DFT results

Sc$_{3}$InGa$_{2}$N$_{6}$ (Cm, #8), $\mathrm{Pb_{In}}$, 1 out of 4 by GGA-PBEsol => lattice constant a 16.20 Å, lattice constant b 3.158 Å, lattice constant c 5.444 Å, mean distance from the doped site to its 6 nearest neighbours 2.374 Å, change in volume per atom 1.294 %
2H-Au(0001) slab, t$_{film}$ = 9.6 Å by GGA-PBEsol (remark: doubtful: the k-mesh, or the interpolation on it, may be too coarse) => surface energy 1.00 J/m²; vs experiment: Au (Fm-3m): mean surface energy 1.4 J/m² (solid-vapor)
InSbTe3 (R3m), sheet, 2 layers by optB88-vdW => cleavage energy 0.40 J/m²
Sc2YN3 (P-3m1), (10-10) surface, 5.6 Å film by GGA-PBE (remark: doubtful: it includes the strain energy of another functional's geometry) => surface energy 2.96 J/m²
ZrCuSiAs (P4/nmm, #129), $\mathrm{Ni_{Si}}$, 25% Ni substitution by r2SCAN meta-GGA => lattice constant a 3.662 Å, lattice constant c 9.540 Å, mean distance from the doped site to its 8 nearest neighbours 2.698 Å, change in volume per atom -1.170 %
TiO$_{2}$-B(0 0 1) slab, t$_{film}$ = 6.3 Å by GGA-PBEsol => electron affinity 4.40 eV; vs experiment: TiO2 (phase not stated): electron affinity 3.9 eV
TiSeTe (P3m1, #156), 2D form, 3-layer slab by DFT-LDA (remark: doubtful) => work function 5.06 eV
Mn2SiGe (P21), (001) surface, 4.6 Å film by r2SCAN meta-GGA => work function 4.33 eV
Sc$_{2}$AlInN$_{4}$ (Pmm2, #25) by PET-OMAD-S (machine-learned potential) (remark: doubtful: the cell and its end members may not have kept one structure) => energy of mixing from ScInN2 and ScAlN2 in the Pmmn structure 58.61 meV/atom
ε-FeSi by HSEsol => computed smallest direct gap 1.458 eV; vs experiment: smallest direct gap 0.08 eV (single crystal, 4.2 K, infrared reflectivity and THz spectroscopy)
GeSi$_{3}$C$_{3}$Sn(11$\bar{2}$0) slab (P3m1, #156), t$_{film}$ = 6.7 Å by r2SCAN meta-GGA => electron affinity 4.13 eV
RhPt(10$\bar{1}$0) slab (R$\bar{3}$m, #166), t$_{film}$ = 5.5 Å by r2SCAN meta-GGA => work function 5.18 eV